{"formula": "IrPdSi", "sg": "P-62m", "xc": "r²SCAN+rVV10", "remark": "doubtful: it includes the strain energy of another functional's geometry", "formation energy per atom [eV atom⁻¹]": -0.6}
{"formula": "2H-AlP", "xc": "DFT (PBEsol)", "formation energy per atom [eV atom⁻¹]": -0.6, "lab value": "AlP (F-43m): formation enthalpy = -39.8 kcal/mol (298 K)"}
{"formula": "CdMgSSe", "sg": "P3m1", "case": "-1.6% biaxial strain in the (10-10) plane", "xc": "SevenNet-l3i5 (machine-learned potential)", "mean atomic volume [Å3/atom]": 26}
{"formula": "cubic CsPbBr3", "sg": "Pm-3m", "xc": "DFT-LDA", "mean atomic volume [Å3/atom]": 38, "lab value": "volume = 40.45 Å³/atom (diffraction)"}